Simulation summary

When KI (Pm-3m) is calculated with GW (G₀W₀@PBE), the calculated band-gap energy is 5.2 eV. Measurements on KI (Fm-3m) find a band gap of 6.3 eV.
When cubic perovskite I₃KSn (Pm-3m) (P = 2 GPa) is calculated with r²SCAN (remark: doubtful: the k-mesh, or the interpolation on it, may be too coarse; without LO-TO splitting), the top zone-centre optical mode is 85 cm-1.
We ran PBE on ordered Zr₀.₅Ti₀.₅Si (Cmmm) and found that its ρ_calc is 4.945 g/cm3, its mean nearest-neighbour distance is 2.649 Å, its cell parameter a is 3.784 Å, its unit-cell parameter b is 4.537 Å, its c-axis lattice parameter is 7.638 Å and its mean Zr-site bond distance (CN = 12) is 2.922 Å.
We ran PBE on MnP-type AsCr (remark: doubtful) and found that its D(E) averaged from about 0.2 eV below to about 0.2 eV above EF is 0.443 states/eV per atom.
When Hf₅Si₃ (P6₃/mcm) is calculated with WC (remark: doubtful: it includes the strain energy of another functional's geometry), the formation enthalpy is -0.8 eV/atom. As measured, it has a formation enthalpy of -559 kJ/mol (298 K).
We ran PBEsol on YTaO4 (Cmmm) and found that its bulk modulus is 186 GPa.
When O₃S₆SeW₂ (Cmmm) is calculated with r²SCAN (remark: doubtful: it includes the strain energy of another functional's geometry), the formation enthalpy is -0.3 eV/atom.
When LiPt₃ (Pm-3m) is calculated with PET-OMAD-S (machine-learned potential) (remark: without LO-TO splitting), the top zone-centre optical mode is 376 cm-1.
When Ag2TaNbO6 (R3) (+3% biaxial strain in the (0001) plane) is calculated with optB86b-vdW (remark: doubtful), the me* is 0.93 m_e.
We ran PBE on Al₅As₅In₂P₂ (R3m) and found that its ρ_calc is 3.908 g/cm3, its mean nearest-neighbour distance is 2.467 Å, its cell parameter a is 4.092 Å, its c-axis lattice parameter is 70.43 Å and its mean In-site bond distance (CN = 4) is 2.608 Å.
We ran optB88-vdW on In2GaYN4 (Pm) and found that its hole effective mass mh* harmonically averaged over directions is 2.101 m_e.
When O₅STi (Pnma) ([100]–[001] shear strain: +1.5%) is calculated with LDA (remark: doubtful), the me* is 1.03 m_e.
When hexagonal SeZn (+1% (0001) biaxial strain) is calculated with PBE (remark: doubtful), the static relative permittivity is 11. In the lab, unstrained SeZn (F-43m) shows a static permittivity of 9.2 (300 K).
When AsCaHgI (Pmm2) is calculated with PBE+SOC (remark: doubtful), the hole effective mass mh* harmonically averaged over directions is 1.946 m_e.
We ran LDA on AsCa₂Rb₂Sb (P4mm) and found that its me* is 0.22 m_e.
When La3Fe5HfO14 (P321) is calculated with PBE+U, the largest single-site spin moment (m_max) is 4.230 μ_B.
When InGaAs2 (R-3m) is calculated with vdW-DF-cx (remark: doubtful), the Fermi-surface average of vF is 7.569 10⁵ m/s.
We ran PBEsol on Ba₂GaO₆Ta (Fm-3m) and found that its lowest optical phonon frequency at Γ (imaginary shown as negative) is 126.1 cm-1, its orientationally averaged electronic relative permittivity εr,∞ is 4.889, its long-wavelength index of refraction (isotropic average) is 2.211 and its birefringence Δn (ne − no) is 0.000.
We ran PBEsol on CoSi₄Ti₃ (Pm) and found that its formation enthalpy is -0.6 eV/atom.
We ran PBEsol on Ge₂N₈Si₃Sn (C2) and found that its me* is 0.31 m_e.
When alpha-Si3N4 (P31c) is calculated with PBE+D3, the calculated band-gap energy is 4.7 eV. When Si3N4 (P31c) is measured, the optical gap is 5.6 eV (powder, diffuse reflectance edge).
When ordered InTe₀.₅Se₀.₅ (R3m) is calculated with PET-OMAD-S+D3(BJ) (machine-learned potential), the shear modulus (VRH average) is 15.43 GPa, the VRH Young's modulus is 40.11 GPa, the C11 is 59.65 GPa, the C12 is 23.34 GPa, the C13 is 20.74 GPa and the C33 is 52.47 GPa.
We ran r2SCAN+rVV10 on Y2Pt2AsSb (R3m) and found that its formation enthalpy is -1.3 eV/atom.
We ran HSE06 on HfSe₄V (Cmmm) (ε_[100] = +1%, uniaxial) and found that its largest single-site spin moment (m_max) is 1.788 μ_B.
When AlGa₂NSb₂ (I-4m2) (+2% biaxial strain in (110), no Poisson relaxation) is calculated with PET-MAD-S 1.6 (machine-learned potential), the strain energy per atom is 8.050 meV per atom and the half-trace of the in-plane stress tensor (compression negative) is 2.796 GPa.
When m-HfO₂ (ε_[010] = -2%, uniaxial) is calculated with PET-OMAD-S (machine-learned potential), the strain energy per atom is 3.415 meV per atom and the σ (uniaxial, tension positive) is -4.642 GPa.
When fcc W is calculated with LDA (remark: doubtful: the cell is unstable against strain in DFT), the C11 is 105.8 GPa, the C12 is 417.1 GPa and the C44 is -119.8 GPa.
When bcc V is calculated with r²SCAN, the D(E) averaged from about 0.2 eV below to about 0.2 eV above EF is 1.691 states/eV per atom and the Fermi-surface average of vF is 4.065 10⁵ m/s.
We ran PBE on Ag₉AuGeIn (Pm) and found that its D(E) averaged from about 0.4 eV below to about 0.4 eV above EF is 0.297 states/eV per atom.
When MoSnTe₄ (P3m1) is calculated with r2SCAN+rVV10, the ρ_calc is 6.873 g/cm3, the mean nearest-neighbour distance is 2.838 Å, the cell parameter a is 3.851 Å, the c-axis lattice parameter is 13.64 Å and the mean Mo-site bond distance (CN = 6) is 2.782 Å.
When Cu₂MgSe₄Si (Pmn2₁) (ε_[100] = -3%, uniaxial) is calculated with PBEsol, the atomic volume is 21 Å³/atom. Measurements on unstrained Cu2MgSe4Si (Pmn21) find a volume of 21.98 Å³/atom (293 K, diffraction).
We ran HSE06@PBE on zinc-blende AsGa and found that its calculated minimum direct band gap is 1.236 eV. Experiment gives AsGa (F-43m) a band gap of 1.4 eV (cubic, 298 K).